Simulation summary

Q: What does DFT (PBEsol) give for Zr2AlC MAX phase?
A: The basal-plane resistivity due to electron-phonon scattering at 300 K is 14.43 uOhm cm, the e-ph resistivity at 300 K (I ∥ c) is 60.94 uOhm cm, the λ is 0.242 and the electronic MFP λ_e (T = 300 K) is 10.22 nm.

Q: What does hybrid DFT (HSE06) give for Te3SeO8 (space group C2) (at 4 GPa)?
A: The calculated energy gap is 4.30 eV.

Task: estimate the PBEsol on HSE06 bands + SOC result for gallium aluminum nitride (GaAl3N4) (space group P-43m) (-0.75% (111) biaxial strain) (remark: doubtful).
Answer: directionally averaged hole mobility at 300 K 35.81 cm²/(V s) and μ_p normal to the strained plane at 300 K 13.97 cm²/(V s)

Q: What does DFT (PBEsol) give for tungsten aluminum oxide (WAlO4) (space group Cmmm) (+1% (001) biaxial strain)?
A: The lowest zone-center optical phonon frequency (negative if imaginary) is 161.8 1/cm.

Task: estimate the r2SCAN+SOC result for the Hf-V-Rh compound HfV2Rh9 (space group P-3m1).
Answer: ΔE_f -0.53 eV atom⁻¹

Task: estimate the r2SCAN-L result for the Mo-Rh-Cu compound MoRhCu (space group Imm2).
Answer: mean density of states in a window of roughly ±0.2 eV centred on E_F 0.680 states/eV per atom and average Fermi velocity 4.319 10⁵ m/s

Task: estimate the DFT (r2SCAN) result for the Zr-Ir-Cu-In compound ZrIrCuIn (space group F-43m).
Answer: mean density of states in a window of roughly ±0.2 eV centred on E_F 0.669 states/eV per atom and average Fermi velocity 3.959 10⁵ m/s

Q: What does SOGGA give for the Mn-Mo-Co compound MnMoCo2 (space group P4/mmm)?
A: The mean density of states in a window of roughly ±0.4 eV centred on E_F is 0.873 states/eV per atom, the spin polarisation in the vicinity of the Fermi level is 0.89 %, the max. atomic spin moment m_s is 1.419 μB and the mixing enthalpy with respect to P4/mmm MoCo and P4/mmm MnCo is -44.77 meV/atom.

Q: What does DFT (r2SCAN) give for molybdenum ruthenium rhodium silicide (Mo2RuRh3Si2) (space group I4mm)?
A: The cell parameter a is 3.946 angstrom, the length of lattice vector c is 13.85 angstrom, the D_calc is 10.13 g/cm^3, the avg. NN distance r_NN is 2.534 angstrom, the shortest Ru nearest-neighbour distance is 2.449 angstrom and the longest Ru bond length in the first coordination shell is 2.449 angstrom.

Measurements on YNbO4 (C2/c) find a volume of 12.22 Å³/atom (diffraction).
Q: What does DFT (r2SCAN) give for monoclinic YNbO4?
A: The atomic volume is 12.3 Å³ per atom.

When ZnO (P63mc) is measured, the highest zone-centre phonon is 551.7 cm⁻¹ (single crystal, 10 K, inelastic neutron scattering).
Task: estimate the DFT (PBEsol) result for B1 ZnO (remark: without LO-TO splitting).
Answer: highest Γ-point phonon frequency 238 1/cm

Task: estimate the HISS result for titanium cobalt boride (TiCo3B) (space group Pm-3m) (remark: doubtful: the average over energy may be far from the value at the Fermi level itself, and can even change the other way).
Answer: mean density of states in a window of roughly ±0.2 eV centred on E_F 0.098 states/eV per atom